Computed values

crystal; expt.; method; heat of formation [eV atom⁻¹]
wurtzstannite Cu2S4SnZn; Cu2S4SnZn (I-4): formation enthalpy = -468 kJ/mol (at 298 K, by reaction calorimetry from simple sulphides); PET-OMat-S+D3(BJ) (machine-learned potential); -0.52